Computed values

When Ge7As5 (Pbam) is calculated with HSE06 hybrid DFT, the theoretical least direct gap is 1.88 eV and the theoretical band gap with spin-orbit coupling is 1.73 eV.
We ran r2SCAN+rVV10 on an alpha-AgSbS2(101) slab (C2/c) and found that its ionization energy is 5.17 eV.
When CaSe (R-3m) is calculated with r2SCAN meta-GGA, the volume is 26.4 Å³ per atom.
When GdMgAlO4 (Pnma) is calculated with r2SCAN meta-GGA, the formation energy is -3.24 eV per atom.
We ran r2SCAN meta-GGA on Ba2Nb4O7 (I4/mmm) and found that its density is 6.68 g/cm³, its cohesive energy is 6.52 eV/atom and its states at Fermi level is 0.227 per eV per atom.
We ran r2SCAN meta-GGA on Cu3Mg2TaO6 (C2/m) and found that its density is 6.08 g/cm³, its energy above competing phases is 22 meV/atom and its cohesive energy is 5.44 eV/atom.
We ran r2SCAN meta-GGA on Sc3HfN4 (R-3m) and found that its formation energy is -2.16 eV per atom.
We ran r2SCAN meta-GGA on BeAl2Ge2O8 (I41/acd) and found that its bulk modulus is 207 GPa.
When K2CuGaAs2 (Ibam) is calculated with r2SCAN+rVV10, the bulk modulus is 28 GPa.
We ran r2SCAN+U+rVV10 on Tl23Cu8RuBr48 (P-1) and found that its volume is 29.2 Å³ per atom.
We ran r2SCAN+rVV10 on ZnNiP2S6 (P21/c) and found that its formation energy is -0.44 eV per atom.
We ran r2SCAN+rVV10 on NaCaO(OH) (P21) and found that its volume is 11.1 Å³ per atom.
We ran DFT (PBEsol) on an α-ZrSi(210) slab (Pnma) and found that its work function is 4.19 eV.
We ran r2SCANh on Mg24PN15 (C2) and found that its theoretical least direct gap is 2.39 eV and its density is 2.70 g/cm³.
When lithium niobate-type ZnGeO3 is calculated with DD-r2SCANH with spin-orbit coupling, the theoretical band gap is 4.70 eV.
We ran r2SCAN meta-GGA on GdLu2H3O3 (I-4m2) and found that its density is 8.70 g/cm³, its energy above competing phases is 8 meV/atom and its cohesive energy is 5.58 eV/atom.
When Zn2GeSiP4 (I-4) is calculated with r2SCAN+rVV10, the volume is 19.2 Å³ per atom.
When InGa2S3 (C2/c) is calculated with r2SCAN+rVV10, the formation energy is -0.74 eV per atom.
When SrLu2Se4 (Pnma) is calculated with r2SCAN meta-GGA, the magnetic moment is 0.00 μB per atom.
When alpha-Mg3Sb2 is calculated with HSE06 hybrid DFT, the theoretical least direct gap is 1.78 eV and the theoretical band gap with spin-orbit coupling is 0.49 eV. Measurements on it find a band gap of 0.82 eV (0 K).
When HfTa2Nb2W12Os2 (C2/m) is calculated with r2SCAN meta-GGA, the shear modulus is 137 GPa and the Young's modulus is 354 GPa.
We ran HSE06 hybrid DFT on Bi2WO6 (Aea2) and found that its magnetic moment is 0.00 μB per atom.
When YPdAu (I4mm) is calculated with r2SCAN meta-GGA, the volume is 20.0 Å³ per atom.
We ran r2SCAN meta-GGA on L12 Ni3Pd and found that its magnetic moment is 0.68 μB per atom. In experiments on Ni0.75Pd0.25 (alloy, Fm-3m), the saturation moment per atom is 0.59 μB.